Simulation summary

r²SCAN gives monoclinic Pd2AsSe3 [C2/m] a V/N of 20 Å^3/atom.
r2SCAN+rVV10 predicts that Pt3RhTe8 [C2/m] has a V/N of 25 Å^3/atom.
r²SCAN gives hexagonal ZnNiPr [P-62m] a V/N of 19 Å^3/atom.
r²SCAN predicts that orthorhombic NiCe3S6 [Cmc21] has a V/N of 24 Å^3/atom.
r2SCAN+rVV10 predicts that monoclinic CeKBr5 [C2/c] has a V/N of 35 Å^3/atom.
r²SCAN predicts that Ca3Ni4Ge4 [I-43m] has a V/N of 18 Å^3/atom.
r2SCAN+rVV10 gives Li2BaThBr8 [P2/m] a V/N of 34 Å^3/atom.
r2SCAN+rVV10 gives Tl2CaGeBr6 [R3] a V/N of 33 Å^3/atom.
r²SCAN gives orthorhombic OsMgO4 [Cmmm] a V/N of 11 Å^3/atom.
r²SCAN predicts that monoclinic PtTi2Si2 [C2/m] has a V/N of 15 Å^3/atom.
r2SCAN+U gives monoclinic Ti2FeO5 [C2/c] a V/N of 11 Å^3/atom. In experiments on Ti2FeO5 (Cmcm), the volume is 11.62 Å³/atom (diffraction).
r²SCAN gives rhombohedral InTl3Na4O8 [R-3m] a V/N of 13 Å^3/atom.
r2SCAN+rVV10 gives C8H4ClF3N4 [P212121] a V/N of 11 Å^3/atom.
r²SCAN gives monoclinic Os2Sr3O10 [C2/m] a V/N of 14 Å^3/atom.
r²SCAN gives ErMoO4F [P21/c] a V/N of 14 Å^3/atom.
r²SCAN predicts that monoclinic NiAsF [P21] has a V/N of 14 Å^3/atom.